DFT results

C₂H₈N₂ (space group No. 14), P = 3 GPa by r²SCAN+D3(BJ) → theoretical min. direct gap 5.141 eV
rock-salt YN (space group Fm-3m), -1.6% biaxial strain in the (110) plane by revM06 → theoretical min. direct gap 3.128 eV, strain energy 9.938 meV/atom, mean in-plane stress σ∥ (positive = tensile) -6.675 GPa; vs lab value: unstrained YN (Fm-3m): smallest direct gap = 1.45 eV (powder, optical absorption edge)
TaW4ZrN6 (space group P-6m2) by GGA-PBEsol → E_form -0.72 eV/atom
Fe₄CoPdAu₂ (space group No. 139), in the unit cell of Fe₄CoPdNi₂ by GGA-PBEsol → average nearest-neighbor distance 2.461 Å, average distance from the Au site to its 12 nearest neighbors 2.588 Å
CaCoPdGe2 (space group I-4m2) by HSE06 (remark: without LO-TO splitting) → top zone-centre optical mode 226 1/cm
Pb₆SSeTe₄ (space group No. 8) by HSE06 → unit-cell parameter a 19.66 Å, cell parameter along the b axis 4.498 Å, lattice constant c 9.093 Å, calculated density 7.926 g/cc, average nearest-neighbor distance 3.076 Å, conventional unit-cell parameter β 103.6 deg
Pd₇Au (space group No. 225) by PET-MAD-S 1.6 (machine-learned potential) → volume 15.3 Å³ per atom
ScAlO₃ (space group No. 11) by RPA@r²SCAN → E_form -3.60 eV/atom
BaAl₂S₄ (space group No. 97) by GGA-PBEsol (remark: doubtful) → hole effective mass (harmonic mean over directions) 1.122 m_0
VN₄ (space group No. 2) by GGA-PBEsol (remark: not the ground state) → E_form 0.11 eV/atom
Mo₃Co₂Cu₃ (space group No. 155) by MS1 (remark: doubtful: a missing or small moment may come from starting with too little spin, or none) → volume 12.9 Å³ per atom
ZrTi₂NiSi₄ (space group No. 6), -1.2% biaxial strain parallel to (001) by LDA → D(E) averaged from about 0.2 eV below to about 0.2 eV above EF 0.573 states/eV per atom, strain energy 2.658 meV/atom, mean in-plane stress σ∥ (positive = tensile) -2.334 GPa
Ti3ZrNb2GeSi2 (space group Amm2) by PET-MAD-S 1.6 (machine-learned potential) → lowest zone-centre optic mode frequency (negative when imaginary) 135.6 1/cm
Ti₃NbCN₂ (space group No. 44) by r²SCAN → volume 11.4 Å³ per atom
VTi2SiC4 (space group P3m1) by HSE06 → theoretical bandgap energy 0.00 eV
ordered Mg₀.₂₅Cd₀.₅Hg₀.₂₅Te (space group No. 156) by TM → volume 34.2 Å³ per atom
GeBiGaTe₄, nanosheet by LDA → D(E) averaged from about 0.2 eV below to about 0.2 eV above EF 0.221 states/eV per atom
PdAuSn6 (space group R-3), on the lattice of NiAuSn6 by HISS → D(E) averaged from about 0.2 eV below to about 0.2 eV above EF 0.264 states/eV per atom
HfCuSiP (space group No. 129) by RPA@r²SCAN → E_form -0.65 eV/atom
Fe₃Co₂Al₃ (space group No. 160), P = 12 GPa by BEEF-vdW → D(E) averaged from about 0.2 eV below to about 0.2 eV above EF 0.589 states/eV per atom, spin polarization near the Fermi level 35.82 %, highest spin magnetic moment among all atomic sites 2.360 Bohr magnetons
Ca₂MnI₆ (space group No. 162) by rev-vdW-DF2 → unit-cell parameter a 7.525 Å, lattice constant c 6.926 Å, calculated density 4.383 g/cc, average nearest-neighbor distance 2.971 Å, smallest first-neighbour distance of iodine 2.930 Å, first-shell I bond distance (max.) 3.113 Å
Mn₂FeCoC₄ (space group No. 82), -2.4% [001] uniaxial strain by MACE-MPA-0 (machine-learned potential) → strain energy 1.216 meV/atom, σ (uniaxial, tension positive) -1.591 GPa
Gd₂CuO₄ (space group No. 139), -0.8% [100] uniaxial strain by optB86b-vdW+U+SOC → theoretical bandgap energy 0.00 eV; vs lab value: unstrained Gd2CuO4 (I4/mmm): optical gap = 1.36 eV
MgNi₂Te₃ (space group No. 182), +1.6% biaxial strain parallel to (0001) by HSE06 → volume 20.8 Å³ per atom
NbIrSi (space group F-43m) by r²SCAN → volume 17.3 Å³ per atom; vs lab value: NbIrSi (Pnma): volume = 14.76 Å³/atom (diffraction)
Ni₂MnFe (space group No. 25) by mBEEF (remark: doubtful: it includes the strain energy of another functional's geometry) → E_form -0.05 eV/atom
Sn₂Pb₇Si (space group No. 8), P = 2 GPa by LDA → theoretical bandgap energy 0.00 eV
SnZnTe₂ (space group No. 156) by rev-vdW-DF2 → bulk modulus B0 23 GPa
CsPbCl₃ (space group No. 221), in the unit cell of CsPbBr₃ by LDA → hole effective mass (harmonic mean over directions) 0.196 m_0
STe2 (space group Fmm2) by rev-vdW-DF2 → E_form 0.13 eV/atom
Na₂SrSe₂ (space group No. 164), +2% biaxial strain parallel to (11-20) by r²SCAN → volume 28.4 Å³ per atom
ZnGa₂SiO₆ (space group No. 187) by r²SCAN+D3(BJ) → unit-cell parameter a 3.125 Å, lattice constant c 12.21 Å, calculated density 5.287 g/cc, average nearest-neighbor distance 1.811 Å